DFT results

Crystal, Symmetry, Case, Theory, Result, expt.
Mg10Sb2Te7, Imm2, -, r2SCAN+rVV10, formation energy -0.85 eV per atom, -
CsTi2W8Si20N40, Pm, -, r²SCAN, modulus of elasticity in shear 44 GPa; Young modulus 110 GPa, -
Fe3MnSiTe2Cl2, P3m1, -, r²SCAN, ρ 4.83 g/cm³; ΔE vs. competing phases 50 meV per atom; D(E_F) 0.26 per eV per atom, -
MgV2Si4O11HF, P1, -, r2SCAN+U, ρ 3.10 g/cm³; ΔE vs. competing phases 8 meV per atom, -
AlF3, R-3, -, r²SCAN, formation energy -3.73 eV per atom, "AlF3 (R-3c): formation enthalpy -1511 kJ/mol (298.15 K, evaluated thermochemical table)"
HgBe2Te3, Pmn21, (010) surface, r2SCAN+rVV10, ionization potential (IP) 4.91 eV, -
UO6S, P-1, -, r2SCAN+rVV10, net spin moment 0.00 Bohr magnetons per atom, -
Ca3O, P-3m1, no spin, r²SCAN, cell volume per atom 26.0 Å³ per atom, -
CaLaGe3, Cmcm, -, GGA-PBEsol, ρ 5.59 g/cm³; D(E_F) 0.44 per eV per atom, -
AlCd2AgS4, I-42m, -, r²SCAN, B_0 64 GPa, -
NaTaB2O6, R-3, (0001) surface plane, r²SCAN, ionization potential (IP) 5.84 eV, -
Hf3ScMnN5, R3m, -, r²SCAN, modulus of elasticity in shear 133 GPa; Young modulus 334 GPa, -